First-principles data

According to DFT-HSE06, LaNi₃Cu₂ (space group P6/mmm, no. 191) (under biaxial strain of -1.2% in the (0001) plane) has a volume of 14 Å³/atom.

At the DFT-r2SCAN level, ScAgSeTe (space group R3̄m, no. 166) (1.5 GPa) shows a volume of 24 Å³/atom.

At the DFT-r2SCAN level, CuZnHgBTe₄ (space group I4̄, no. 82) shows a volume of 26 Å³/atom.

According to MACE-MPA-0 (machine-learned potential), Zr₂TaAuN (space group P4/mmm, no. 123) has a volume of 17 Å³/atom.

According to DFT-PBEsol, HfNbCr4 (space group F-43m) (+3% biaxial strain in the (110) plane) has a volume of 14 Å³/atom.

According to MS2, BeZnS₂ (space group R3m, no. 160) (under biaxial strain of -1.6% in the (0001) plane) has a volume of 16 Å³/atom.

At the MACE-MPA-0 (machine-learned potential) level, MgInGa₄S₈ (space group F4̄3m, no. 216) shows a volume of 21 Å³/atom.

According to HISS, InGa3As4 (space group Pmm2) (+0.5% biaxial strain in the (010) plane) has a volume of 24 Å³/atom.

At the HISS level, V₅Cu (space group Cmmm, no. 65) shows a volume of 13 Å³/atom.

Experiment gives Ta2Ni (I4/mcm) a volume of 15.55 Å³/atom (diffraction). According to DFT-r2SCAN, Ta₂Ni (space group I4/mmm, no. 139) has a volume of 15 Å³/atom.

According to vdW-DF3-opt1, TaF₄ (tantalum tetrafluoride) (space group I4/mmm, no. 139) (under biaxial strain of -1% in the (001) plane) has a volume of 13 Å³/atom.

According to MACE-MPA-0 (machine-learned potential), Ta₄CuAgAl₆ (space group C2/m, no. 12) has a volume of 16 Å³/atom.